stannite CuZn2InS4 in I-42m, (001) surface; r2SCAN+rVV10; surface energy 0.88 J/m²
LuMoO4 in C2/c, temperature: 300; Boltzmann equation in the hybrid HSE06; mean width of the phonons, as a share of their frequency, at 300 K by the Boltzmann equation in HSE06 2.13 %; share of the lattice thermal conductivity that is tunnelling between modes at 300 K by the Boltzmann equation in HSE06 6.19 %
Li2NiTi4O4(PO4)4 in P-1; r2SCAN+U; volume 11.1 Å³ per atom
SrFeIrO6 in P312; r2SCAN meta-GGA; largest atomic moment 2.16 μB; magnetisation 0.00 T
SrBe3O4 in P-62c; r2SCANh; electronic permittivity 2.90; lowest optical vibration at Γ 99 cm⁻¹; highest vibration at Γ, with the longitudinal shift 1122 cm⁻¹
AgAlTe2 in I-42d; DD-RSH-CAM with spin-orbit coupling; theoretical band gap 2.24 eV [measured: band gap = 2.2 eV (chalcopyrite)]
Cs2SiS3 in C2/m; r2SCAN meta-GGA; density 3.20 g/cm³; energy above competing phases -45 meV/atom; cohesive energy 3.82 eV/atom
Al2GeSe in I-42d; PBEsol, with HSE06's band energies; acoustic phonons' share of the electrons' resistance, to the nearest 5% 10 %; momentum relaxation time of electrons 65 fs; electron mobility from full matrix elements, along the best axis 290 cm²/(V s); size of the Seebeck coefficient with 10¹⁸ electrons per cm³, by that model 380 μV/K; electrons' density-of-states mass on HSE06's bands 0.59 mₑ; acoustic phonons' share of the holes' resistance, to the nearest 5% 15 %
MnIn2F6 in P-1; r2SCAN+U; free path beyond which half of the heat is carried at 300 K by the Boltzmann equation in r2SCAN+U 7.6 nm; share of the heat-carrying phonons' scattering that is by four-phonon collisions at 300 K by the Boltzmann equation in r2SCAN+U 12.0 %
CdZnSeS in R3m; HSE06+D3; theoretical band gap 2.29 eV [measured: Cd0.5Zn0.5S0.5Se0.5 (wurtzite, P63mc): band gap = 2.45 eV (film, 300 K, optical transmission)]
InGa2Te3 in C2/m; r2SCAN, on the structure from r2SCANh; electronic permittivity in r2SCAN 7.84
Sr2Au3Bi in Fmmm; r2SCAN meta-GGA; net magnetic moment 0.00 μB per atom